BH2O5P (P1, No. 1), (1-10) surface plane; r2SCAN+rVV10; surface energy 0.78 J m⁻²
Bi3C4Ti7 (Immm, No. 71); PBEsol; crystal density 7.60 g cm⁻³; energy above the lowest-energy combination of other phases 23 meV per atom; DOS(E_F) 0.62 per eV per atom
Co3N4Si (Pmn21, No. 31), (010) surface plane, slab: large; r²SCAN; r²SCAN adsorption energy of Cl -0.99 eV
Fe31O48 (R3, No. 146); r2SCAN+U; crystal density 5.13 g cm⁻³; energy above the lowest-energy combination of other phases 37 meV per atom
AuO8ScW2 (C2/c, No. 15); r²SCAN; ΔG_O* − ΔG_OH* 1.62 eV; ΔG_OH* 2.85 eV; absolute deviation of ΔG_O − ΔG_OH from 1.6 eV 0.02 eV
AlF6Ga (Fm-3m, No. 225); HSE06; calculated direct gap E_g^dir 8.51 eV; calculated fundamental gap including spin–orbit effects 8.50 eV
GeOs2Sc3Sr (P4/nmm, No. 129); r²SCAN; surface energy γ of the lowest-energy face in its most stable termination 0.44 J m⁻²; WF of the most easily formed facet in its most stable termination 1.85 eV
HfNbO4 (P21/c, No. 14); r²SCAN; ΔH_f -3.28 eV atom⁻¹
Cu2Zn15Zr2 (R-3m, No. 166), (0001) surface plane; r²SCAN; surface energy 1.24 J m⁻²
CO2Sc3 (P63/mmc, No. 194), (0001) surface plane; r²SCAN; surface energy 0.81 J m⁻²
Cu4Dy4K2S9 (C2/m, No. 12), (001) surface plane, alternative termination; r²SCAN; surface energy 0.54 J m⁻²
LiSmSi (P-62m); vdW-DF-cx; crystal density 4.95 g cm⁻³; energy above the lowest-energy combination of other phases -15 meV per atom; DOS(E_F) 0.07 per eV per atom
stibnite diantimony trisulfide; r2SCAN+rVV10; K_0 29 GPa [observed: bulk modulus = 27.2 GPa (300 K, synchrotron powder XRD)]
FeSi2Ta (Pbam, No. 55), (021) surface plane; r²SCAN; surface energy 2.05 J m⁻²
CuO6RuTi (P42nm, No. 102), (110) surface plane; r²SCAN; surface energy 0.64 J m⁻²
Lu5Pd4Pt5ZnSn4 (I-4); r²SCAN; magnetic moment per atom 0.00 Bohr magnetons per atom
CsGe2Ni3Si2 (R-3m, No. 166), NM calculation; r2SCAN+rVV10; atomic volume 18.6 Å³/atom
α-chromium sesquioxide; r²SCAN; modulus of elasticity in shear 118 GPa; Young's modulus (Y) 303 GPa [observed: shear modulus = 129 GPa, Young's modulus = 283 GPa (bulk oxide)]
Ba2O5Sc2 (Pbam, No. 55); r²SCAN; crystal density 5.24 g cm⁻³; energy above the lowest-energy combination of other phases 18 meV per atom; cohesive energy E_c 6.35 eV atom⁻¹
CuMg2O3 (C2/m, No. 12), H interstitial defect; r²SCAN; V(host + one H atom) − V(host) 5.5 Å^3; change in the cell's net magnetic moment due to a single hydrogen interstitial 1 μB
In3Pd4Zn (P4/mmm, No. 123); r²SCAN; magnetic moment per atom 0.00 Bohr magnetons per atom
Cr4La3N20ThY8 (P422, No. 89); r²SCAN; crystal density 6.49 g cm⁻³; energy above the lowest-energy combination of other phases 22 meV per atom; cohesive energy E_c 5.95 eV atom⁻¹; DOS(E_F) 0.15 per eV per atom
Ca3Cu4N4Sr (P-4m2, No. 115); DD-r2SCANH with spin-orbit coupling; DD-r2SCANH minimum direct gap minus fundamental gap 0.00 eV
GaHf2NY (Cmcm, No. 63), (011) surface plane; r²SCAN; E_vac − E_F 3.51 eV
AsGeSSeZr2 (P-4m2, No. 115); LDA; modulus of elasticity in shear 62 GPa; Young's modulus (Y) 159 GPa
ZnGa2GeP4 (I-42m); r²SCAN; atomic volume 20.1 Å³/atom
Tl2SrO4 (Pnma), O vacancy; a hydrogen-like model (on r2SCAN's band mass) (remark: a hydrogen-like estimate); donor depth below E_c 0.01 eV; depth of the deepest CTL from the closest band edge 0.02 eV
BGaMg2 (P-3m1, No. 164), (0001) surface plane, slab: large; RPBE; DFT (RPBE) adsorption energy for Cl* -1.58 eV; RPBE-calculated adsorption energy E_ads for OH -1.40 eV; RPBE adsorption energy of Cl relative to that of OH -0.18 eV
zinc-blende magnesium selenide (F-43m, No. 216); r²SCAN; magnetic moment per atom 0.00 Bohr magnetons per atom
Gd3HK3NO5 (Cmc21, No. 36); HSE06; calculated energy band gap 4.63 eV
STaW (P4/nmm, No. 129); r²SCAN; K_0 75 GPa
Gd2MgO6Zr (P21/c, No. 14); HSE06; calculated energy band gap 6.15 eV